Computed values

* tetragonal ordered Mg₀.₅Zn₀.₅S (No. 122), pressure: 4 GPa: DFT-r2SCAN theoretical smallest direct gap 3.654 eV
* tetragonal YTaO₄ (No. 141): DFT-PBEsol theoretical smallest direct gap 4.364 eV; vs observed: YTaO4 (C2/c): optical gap = 5.0 eV (single crystal, absorption edge from Tauc plots of polarized transmittance)
* hexagonal LaYO₃ (No. 187): LDA (VWN) theoretical smallest direct gap 2.053 eV
* PSeCl (R3m): DD-PBE0 theoretical smallest direct gap 1.323 eV
* monoclinic YSc₂In₃Se₆ (No. 12): DFT-HSE06 theoretical smallest direct gap 1.337 eV
* monoclinic Au₂Al₂SeS₃ (No. 5): DFT-HSE06 theoretical smallest direct gap 2.590 eV
* Ag2HgGeS2Te2 (C2): DFT-r2SCAN theoretical smallest direct gap 0.309 eV
* monoclinic CaMgIn₂I₆ (No. 6): DFT-HSE06 theoretical smallest direct gap 3.393 eV
* orthorhombic Si₂CN₄ (No. 41), [001]–[100] shear strain: +0.75%: GW (G₀W₀@r2SCAN) theoretical smallest direct gap 6.858 eV
* trigonal ordered Mg₀.₅Hg₀.₅Te (No. 156), pressure: 4 GPa: HSEsol theoretical smallest direct gap 1.169 eV
* tetragonal Sn₅SSe₂Te₂ (No. 107), at the lattice parameters of Pb₅SSe₂Te₂: r2SCAN+SOC theoretical smallest direct gap 0.405 eV
* monoclinic H₄SnP₂F₂ (No. 12), -2% equibiaxial strain in (001): HSE06+D3(BJ) theoretical smallest direct gap 2.530 eV, energy relative to the unstrained cell 2.527 meV/atom, mean in-plane stress, positive in tension -1.481 GPa